At the PW91 level, BiPb (No. 123) shows a volume per atom of 32 Å^3/atom.

According to DFT (PBE), Nb2S5 (C2/m) has a volume per atom of 31 Å^3/atom.

According to r²SCAN+D3(BJ), Nb<sub>2</sub>ReTi (No. 10) (+2.4% (001) biaxial strain) has a volume per atom of 17 Å^3/atom.

According to PET-OMat-S+D3(BJ) (machine-learned potential), Br<sub>6</sub>IrTi (No. 5) has a volume per atom of 27 Å^3/atom.

At the DFT (PBEsol) level, Ge<sub>2</sub>PbTe<sub>3</sub> (No. 164) (+1% (0001) biaxial strain) shows a volume per atom of 29 Å^3/atom.

At the CHGNet 0.3.0 (machine-learned potential) level, ordered Si<sub>0.5</sub>Ge<sub>0.5</sub>O<sub>2</sub> (No. 4) (-1.5% (001) biaxial strain) shows a volume per atom of 16 Å^3/atom.

At the DFT (PBEsol) level, elemental iron (No. 229) (starting from a body-centered cubic lattice) shows a volume per atom of 11 Å^3/atom. In experiments on it, the volume is 11.76 Å³/atom (298 K, diffraction).

At the DFT (PBE) level, CoAuIn4 (R-3m) (+2.4% biaxial strain in the (10-10) plane) shows a volume per atom of 23 Å^3/atom.